Formula & Space group & Case & lab value & Theory & Remark & Calculated band gap [eV] \\
\hline
wurtzite indium(III) nitride(10-10) & - & 6.1 Å slab & bulk InN (wurtzite, P63mc): band gap 0.7 eV (298 K, approximate) & HSEsol & - & 1.3 \\
hexagonal WS$_{2}$ (tungsten disulphide) & P6$_{3}$/mmc, hexagonal & - & band gap 1.35 eV (2H, single crystal, 300 K, indirect, optical absorption) & HSE06@PBE & - & 1.3 \\
tetragonal TiRuGe(001) & P4/nmm, tetragonal & 6.1 Å slab & - & PBE & - & 0.0 \\
zinc-blende ZnS & F-43m & (110) surface, 7.6 Å film & bulk ZnS (sphalerite, F-43m): band gap 3.7 eV (0 K) & PBE0@PBE & - & 4.4 \\
monoclinic BaS$_{2}$ (barium disulfide) & C2/c, monoclinic & (010) face, 7.2 Å slab & BaS2 (C2/c): optical gap 2.7 eV (give or take 0.1, taken as an indirect gap, at room temperature, from a Tauc plot of transmittance, on a polycrystalline film) & HSE06@PBE & - & 2.2 \\
tetragonal ordered Mo$_{0.75}$W$_{0.25}$GeSi & I4mm, tetragonal & - & - & r2SCAN+SOC & - & 0.0 \\
MgCdF4 & Cmmm & (100) surface, 3.5 Å film & - & LDA & - & 2.9 \\
orthorhombic VWN$_{2}$(100) & Imm2, orthorhombic & 7.1 Å slab & - & PBE & - & 0.0 \\
rhombohedral ordered AlP$_{0.5}$As$_{0.5}$(11-20) & R3m, rhombohedral & 7.9 Å slab & - & HSEsol & - & 1.9 \\
Tl3AsSe2S & Cm & (010) surface, 9.6 Å film & - & HSE06@PBE & - & 1.9 \\
Ge3SnSi2N8 & R-3m & - & - & WC & - & 1.2 \\
monoclinic GeSiN$_{2}$O(100) & P2$_{1}$, monoclinic & 4.8 Å slab & - & HSEsol & - & 4.2 \\
HfO$_{2}$ (hafnia) & - & (100) film, thickness ≈ 8 Å, Se substituted for the outermost O & - & r2SCAN & - & 1.1 \\
GeBi2Se2Te2 & R3m & sheet, 2 layers & - & LDA & doubtful: so small a gap may close between the k-points & 0.0 \\
rhombohedral ordered MgSn$_{0.5}$Si$_{0.5}$O$_{3}$ & R3, rhombohedral & - & - & HSE06@PBE & - & 5.3 \\
Hf4ZrN5 & Immm & - & - & rev-vdW-DF2 & - & 0.0 \\
monoclinic ScB$_{2}$N$_{3}$(110) & C2/m, monoclinic & 7.6 Å slab & - & PBE & - & 2.1 \\
theta-aluminum oxide(001) & - & 10.9 Å slab & bulk Al2O3 (θ, C2/m): band gap 7.4 eV & PBEsol & - & 2.8 \\
tetragonal ZrO$_{2}$ (zirconium dioxide) & P4$_{2}$/nmc, tetragonal & - & band gap 5.8 eV (tetragonal) & HSE06@PBE & - & 6.1 \\
NaSr2O6Cl & Fm-3m & - & - & HSE06@PBE & - & 3.2 \\
rhombohedral indium(III) oxide & - & - & optical gap 3.7 eV (corundum (α)) & PBE+D3 & - & 0.8 \\
monoclinic As$_{2}$Te$_{3}$ (arsenic tritelluride) & C2/m, monoclinic & sheet, layer count 1 & bulk As2Te3 (alpha, monoclinic, C2/m): band gap 0.46 eV & HSE06@PBE & - & 1.0 \\
monoclinic In$_{3}$PAsSb(010) & Cm, monoclinic & 4.4 Å slab & - & PW91 & - & 1.5 \\
monoclinic ordered Al$_{0.5}$Ga$_{0.5}$As(010) & Cm, monoclinic & 17.9 Å slab & - & LDA & - & 1.2 \\